First-principles data

Fe5B2P in I4/mcm, +4.5% biaxial strain in the (001) plane; rev-vdW-DF2; density of states N(E) averaged over approximately EF ± 0.4 eV: 0.992 states/eV per atom; spin polarization near the Fermi level: -40.99 %; largest single-site spin moment (m_max): 1.924 μ_B; vs experiment: unstrained Fe5B2P (tetragonal, I4/mcm): ordered moment = 1.73 μB (for Fe, magnetization)
TiZrN₂ in C2/m, -4.5% [001] uniaxial strain, lateral dimensions fixed; r²SCAN; density of states N(E) averaged over approximately EF ± 0.4 eV: 0.362 states/eV per atom; strain energy per atom: 37.15 meV atom⁻¹; axial stress under uniaxial loading (tensile positive): -25.17 GPa
Al₅V in R3̄c, (0001) plane strained biaxially by +2%; LDA; density of states N(E) averaged over approximately EF ± 0.4 eV: 0.378 states/eV per atom
Ta₁₀Ge₃Si₃ in Fmm2, +2.4% strain applied along the [100] axis; PBE; density of states N(E) averaged over approximately EF ± 0.4 eV: 0.381 states/eV per atom; strain energy per atom: 7.572 meV atom⁻¹; axial stress under uniaxial loading (tensile positive): 6.412 GPa
FeSb in P6₃/mmc; PBE (remark: doubtful); density of states N(E) averaged over approximately EF ± 0.4 eV: 1.280 states/eV per atom
VB₂ in P6₃/mmc; PBEsol; density of states N(E) averaged over approximately EF ± 0.4 eV: 0.222 states/eV per atom
Ti₂Pt in Immm; PBEsol; density of states N(E) averaged over approximately EF ± 0.4 eV: 1.494 states/eV per atom; maximum phonon frequency at Γ (simulation cell): 255.6 cm-1
Co₂Ge in Pnma, (010) plane strained biaxially by +1%; PBEsol; density of states N(E) averaged over approximately EF ± 0.4 eV: 1.075 states/eV per atom; spin polarization near the Fermi level: -19.15 %; largest single-site spin moment (m_max): 0.551 μ_B; strain energy per atom: 2.183 meV atom⁻¹; average in-plane stress (tensile positive): 3.123 GPa
SiSn in Cm, +1% biaxial strain in the (001) plane; LDA (remark: doubtful); density of states N(E) averaged over approximately EF ± 0.4 eV: 0.421 states/eV per atom
W3Hf5Si6Ge2 in Pmm2, on the lattice of W3Ti5Si6Ge2; r²SCAN+rVV10; density of states N(E) averaged over approximately EF ± 0.4 eV: 0.342 states/eV per atom
Mo₃WN₄ in P6₃mc, (0001) plane strained biaxially by +2%; r²SCAN; density of states N(E) averaged over approximately EF ± 0.4 eV: 0.360 states/eV per atom; average in-plane stress (tensile positive): 10.72 GPa
TaWMo2Se8 in Pmm2, +3% biaxial strain in the (010) plane; PBE (remark: doubtful); density of states N(E) averaged over approximately EF ± 0.4 eV: 0.259 states/eV per atom
Ga₂InMn₉ in P6̄2m, (0001) biaxial strain, ε∥ = +2%, ε⊥ = 0; PBEsol (remark: doubtful); density of states N(E) averaged over approximately EF ± 0.4 eV: 1.207 states/eV per atom; spin polarization near the Fermi level: -11.94 %; largest single-site spin moment (m_max): 1.245 μ_B; strain energy per atom: 12.34 meV atom⁻¹; average in-plane stress (tensile positive): 8.048 GPa
Al₃Ni₃Zr₂Y in Imm2, (001) biaxial strain, ε∥ = +2.4%, ε⊥ = 0; PBE; density of states N(E) averaged over approximately EF ± 0.4 eV: 0.635 states/eV per atom; average in-plane stress (tensile positive): 5.877 GPa
Ti4W3IrSi8 in Pm, +1% uniaxial strain along [010]; PBEsol; density of states N(E) averaged over approximately EF ± 0.4 eV: 0.616 states/eV per atom; strain energy per atom: 0.585 meV atom⁻¹; axial stress under uniaxial loading (tensile positive): 1.476 GPa
W₂VTa₃N₆ in Pmm2; r²SCAN; density of states N(E) averaged over approximately EF ± 0.4 eV: 0.338 states/eV per atom
TaNbN2 in P3m1, +2% uniaxial strain along [11-20]; rSCAN; density of states N(E) averaged over approximately EF ± 0.4 eV: 0.172 states/eV per atom; strain energy per atom: 6.829 meV atom⁻¹; axial stress under uniaxial loading (tensile positive): 10.47 GPa
AlMn₂ScC in P4/mmm, ferromagnetic (100) planes stacked antiferromagnetically; LDA; density of states N(E) averaged over approximately EF ± 0.4 eV: 1.024 states/eV per atom; largest single-site spin moment (m_max): 0.181 μ_B
daubréelite (Cr₂FeS₄), pressure: 8 GPa; vdW-DF-cx; density of states N(E) averaged over approximately EF ± 0.4 eV: 0.520 states/eV per atom; spin polarization near the Fermi level: 74.72 %; largest single-site spin moment (m_max): 2.729 μ_B; vs experiment: Cr2FeS4 (Fd-3m) at ambient pressure: ordered moment = 3.69 μB (for Fe, 4 K, neutron powder diffraction)
TiHfSi₂ in Pmc2₁, (001) plane strained biaxially by +4.5%; vdW-DF; density of states N(E) averaged over approximately EF ± 0.4 eV: 0.361 states/eV per atom
PtSeTe in P3m1, P3m1 ordered phase, 100% dissimilar pairs; optB88-vdW; density of states N(E) averaged over approximately EF ± 0.4 eV: 0.321 states/eV per atom
Zr₂Ba₃S₄Te₃ in I4mm, pressure: 4 GPa; PBE; density of states N(E) averaged over approximately EF ± 0.4 eV: 0.157 states/eV per atom
HfZr3Ti2N6 in Cm, -1% biaxial strain in the (001) plane; RPBE; density of states N(E) averaged over approximately EF ± 0.4 eV: 0.367 states/eV per atom
delta-HfN; PBE; density of states N(E) averaged over approximately EF ± 0.4 eV: 0.299 states/eV per atom
Nb₃TaO₈ in P2/m; LDA; density of states N(E) averaged over approximately EF ± 0.4 eV: 0.441 states/eV per atom
δ-MoN in P6₃mc, (0001) plane strained biaxially by -2.4%; PBE; density of states N(E) averaged over approximately EF ± 0.4 eV: 0.438 states/eV per atom; strain energy per atom: 23.64 meV atom⁻¹; average in-plane stress (tensile positive): -15.59 GPa
Zr₅HfO₆ in P6̄; PBE; density of states N(E) averaged over approximately EF ± 0.4 eV: 0.082 states/eV per atom
AlGa₅N₄P₂ in P3m1; PBE+D4; density of states N(E) averaged over approximately EF ± 0.4 eV: 0.066 states/eV per atom
V₄TiSi₃ in I4/mcm; r²SCAN; density of states N(E) averaged over approximately EF ± 0.4 eV: 0.767 states/eV per atom
Ta2NbC3 in Ima2, on the lattice of Ta2NbN3; r²SCAN+rVV10; density of states N(E) averaged over approximately EF ± 0.4 eV: 0.522 states/eV per atom
NbTaC in P3m1, +3% strain applied along the [0001] axis; PW91; density of states N(E) averaged over approximately EF ± 0.4 eV: 0.370 states/eV per atom
BiYTe₂ in P3m1; LDA (remark: doubtful); density of states N(E) averaged over approximately EF ± 0.4 eV: 0.498 states/eV per atom